DFT results

- huntite-type LaFe$_3$B$_4$O$_{12}$, S-for-O substitution (S$_{O}$) (site 3 of 3), S doping level: 8.33%: r2SCAN+rVV10 (remark: not the ground state) calculated maximum gap around the Fermi energy 1.062 eV, calculated electronic gap between occupied and empty levels 1.062 eV
- MgCd$_2$SnO$_4$ [Amm2], neutral Cd on the Mg site (Cd$_{Mg}$), 32 atoms per supercell: DSH (remark: doubtful: a label or description may not fit the structure that was computed) calculated maximum gap around the Fermi energy 1.542 eV
- ZrSi2C3 [Pmm2], neutral Zr interstitial, 24-atom cell: r2SCAN0 calculated maximum gap around the Fermi energy 0.863 eV, calculated electronic gap between occupied and empty levels 0.863 eV
- SrGa$_4$O$_7$ [C2/c]: DD-r2SCANH calculated maximum gap around the Fermi energy 5.848 eV, calculated electronic gap between occupied and empty levels 5.848 eV
- Cd7HgS6Se2 [P3m1], Te substituting for Se (next to 1 Cd and 3 Hg), 1 in 6: B3PW91 calculated maximum gap around the Fermi energy 1.283 eV, calculated electronic gap between occupied and empty levels 1.283 eV
- SrGe2I6, sheet: HSE06 calculated maximum gap around the Fermi energy 3.084 eV, calculated electronic gap between occupied and empty levels 3.084 eV
- Cd$_6$Zn$_2$SSe$_7$ [P3m1], neutral native Cd interstitial (Cd$_{i}$), 48 atoms per supercell: HSE06 calculated maximum gap around the Fermi energy 0.887 eV, calculated electronic gap between occupied and empty levels 0.455 eV
- Ag$_2$SiS$_3$ [Cc]: HSE12 calculated maximum gap around the Fermi energy 2.853 eV, calculated electronic gap between occupied and empty levels 2.853 eV
- barium zirconate [R$\bar{3}$c], Hf-for-Zr substitution (Hf$_{Zr}$), 1 out of 6: DSH calculated maximum gap around the Fermi energy 5.938 eV, calculated electronic gap between occupied and empty levels 5.938 eV [measured: undoped BaZrO3 (perovskite, Pm-3m): band gap = 5.0 eV (powder, optical spectroscopy)]
- Cd$_6$ZnSe$_3$Te$_4$ [P1]: HSE06 calculated maximum gap around the Fermi energy 1.370 eV, calculated electronic gap between occupied and empty levels 1.370 eV
- Ga$_7$Te$_{10}$ [R32], Au-for-Ga substitution (Au$_{Ga}$) (site 1 of 3), 1 out of 14: HSE06+SOC calculated maximum gap around the Fermi energy 0.981 eV, highest spin magnetic moment among all atomic sites 0.000 Bohr magnetons
- Fr$_2$ScTlBr$_6$ [Fm$\bar{3}$m]: TM calculated maximum gap around the Fermi energy 3.085 eV, calculated electronic gap between occupied and empty levels 3.085 eV
- Ga$_3$AlP$_4$ [P3m1], neutral Ga on the P site (Ga$_{P}$) (site 3 of 8), 48 atoms per supercell: N12-SX (remark: doubtful: the moment doesn't fit the electron count, so bands are partly filled on this k-mesh) calculated maximum gap around the Fermi energy 0.828 eV, calculated electronic gap between occupied and empty levels 0.000 eV, total spin magnetic moment of the cell 0.998 Bohr magnetons, highest spin magnetic moment among all atomic sites 0.206 Bohr magnetons
- GaAl$_2$As$_2$Sb [Imm2], neutral As vacancy (V$_{As}$), 30 atoms per supercell: r2SCAN calculated maximum gap around the Fermi energy 0.231 eV, calculated electronic gap between occupied and empty levels 0.000 eV
- YHBrI [R3m], neutral native Y interstitial (Y$_{i}$), 28 atoms per supercell: HSE06+D3(BJ) calculated maximum gap around the Fermi energy 2.628 eV, calculated electronic gap between occupied and empty levels 0.680 eV, total spin magnetic moment of the cell 3 Bohr magnetons, highest spin magnetic moment among all atomic sites 0.760 Bohr magnetons
- lutetium titanate [C2/m]: HSE06 calculated maximum gap around the Fermi energy 5.610 eV, calculated electronic gap between occupied and empty levels 5.610 eV
- Cs2V5O13 [I4mm], neutral O vacancy (site 3 of 4), 40-atom cell: HSE12s (remark: doubtful) calculated maximum gap around the Fermi energy 2.722 eV
- Mg$_2$Cd$_4$S$_3$Se$_3$ [P3m1], neutral S vacancy (V$_{S}$) (next to 3 Cd and 1 Mg), 36 atoms per supercell: r2SCAN+D4 calculated maximum gap around the Fermi energy 1.790 eV, calculated electronic gap between occupied and empty levels 1.790 eV
- high-pressure clinoenstatite (magnesium metasilicate) [C2/c], Fe-for-Si substitution (Fe$_{Si}$), Fe doping level: 8.33%: PBEsol0 calculated maximum gap around the Fermi energy 3.038 eV, calculated electronic gap between occupied and empty levels 3.038 eV, total spin magnetic moment of the cell 4 Bohr magnetons, highest spin magnetic moment among all atomic sites 3.385 Bohr magnetons [measured: undoped MgSiO3 (enstatite, Pbca): band gap = 8.8 eV (300 K, normal-incidence specular reflectance)]
- LaH$_2$Cl, neutral La vacancy (V$_{La}$) in a sheet, 72 atoms per supercell: HSE12s (remark: doubtful: the cell's symmetry or starting geometry may have kept it from a lower structure) calculated maximum gap around the Fermi energy 1.217 eV, calculated electronic gap between occupied and empty levels 0.749 eV
- Ba$_2$CN$_2$I$_2$ [C2/m]: DD-r2SCANH calculated maximum gap around the Fermi energy 5.808 eV, calculated electronic gap between occupied and empty levels 5.808 eV
- calcium tungstate [C2/c], vanadium-for-W substitution, 1 out of 4: HSE06 calculated maximum gap around the Fermi energy 3.945 eV, calculated electronic gap between occupied and empty levels 0.572 eV, total spin magnetic moment of the cell 1 Bohr magnetons, highest spin magnetic moment among all atomic sites 0.250 Bohr magnetons
- CdHg$_3$Zn$_4$S$_8$ [P3m1], Al-for-Zn substitution (Al$_{Zn}$) (site 2 of 4), 1 out of 12: HSE06 calculated maximum gap around the Fermi energy 0.791 eV, calculated electronic gap between occupied and empty levels 0.000 eV
- strontium orthostannate [P4$_2$/ncm]: r2SCAN calculated maximum gap around the Fermi energy 3.670 eV, calculated electronic gap between occupied and empty levels 3.670 eV [measured: Sr2SnO4 (Cmce): optical gap = 4.6 eV (roughly, at an unstated temperature, by optical absorption)]